Task: estimate the BLYP result for RuZrC (P-62m) (+2.4% (11-20) biaxial strain).
Answer: mean atomic volume 14 Å3/atom

Q: What does PET-OMat-S (machine-learned potential) give for Ni4AgPdSn2 (R3m)?
A: The mean atomic volume is 15 Å3/atom.

Task: estimate the MACE-MPA-0 (machine-learned potential) result for SnTiPb2O6 (P4/mmm).
Answer: mean atomic volume 13 Å3/atom

In experiments on unstrained Ni3La (R-3m), the volume is 15.56 Å³/atom (diffraction).
Task: estimate the PBEsol result for Ni3La (R-3m) (+1% (0001) biaxial strain).
Answer: mean atomic volume 15 Å3/atom

Q: What does PBE give for IrRhCo8 (P3m1)?
A: The mean atomic volume is 12 Å3/atom.

Q: What does PBEsol give for MgZnO2 (R3m) (+1.2% biaxial strain in the (0001) plane)?
A: The mean atomic volume is 12 Å3/atom.

When Ta2C (P-3m1) is measured, the volume is 13.77 Å³/atom (293 K, diffraction).
Q: What does WC give for tantalum hemicarbide (Ta2C) (Pbcn)?
A: The mean atomic volume is 14 Å3/atom.

Task: estimate the PBE result for Ta10Ge3Si3 (Fmm2).
Answer: mean atomic volume 16 Å3/atom

Task: estimate the MACE-MPA-0 (machine-learned potential) result for PbSnTe2 (R-3m).
Answer: mean atomic volume 34 Å3/atom

In the lab, unstrained Ta5Si3 (I4/mcm) shows a volume of 15.76 Å³/atom (diffraction).
Task: estimate the PET-OMAD-S (machine-learned potential) result for hexagonal pentatantalum trisilicide (P63/mcm) (+1% (0001) biaxial strain).
Answer: mean atomic volume 16 Å3/atom

Task: estimate the LAK result for La2CH2 (I-4m2) (at 8 GPa).
Answer: mean atomic volume 22 Å3/atom

Task: estimate the PBEsol result for SnLi2N2 (P-3m1).
Answer: mean atomic volume 10 Å3/atom